B2NP (P3m1) by DFT (r2SCAN) => electron band mass 0.40 mₑ
ordered Si0.5Ge0.5S2 (No. 4) by MACE-MPA-0 (machine-learned potential) => lowest ω_opt(Γ) (< 0 if imaginary) 49.92 1/cm
2H-tungsten(IV) selenide (No. 194) by DFT (PBEsol) => computed band gap E_g 0.9 eV; vs expt.: band gap = 1.2 eV (n-type)
Cd4Mg2S3Se3 (No. 156) by PET-OMat-S (machine-learned potential) => ΔH_f -0.9 eV per atom
ordered ZnGa0.5Al1.5O4 (No. 166) by MACE-MPA-0 (machine-learned potential) => bulk modulus 184 GPa
ordered CsPbCl1.5Br1.5 (No. 8), +0.8% biaxial strain in the (100) plane by HSE06@PBE => computed band gap E_g 2.2 eV; vs expt.: unstrained CsPbCl1.5Br1.5 (alloy, Pnma): band gap = 2.72 eV
ZrSi (zirconium monosilicide) (No. 65), on the lattice of TiSi by PET-OMat-S (machine-learned potential) => lowest ω_opt(Γ) (< 0 if imaginary) 187.9 1/cm
CuSnAl2S5 (P3m1) by DFT (LDA) => mean atomic volume 18 Å^3/atom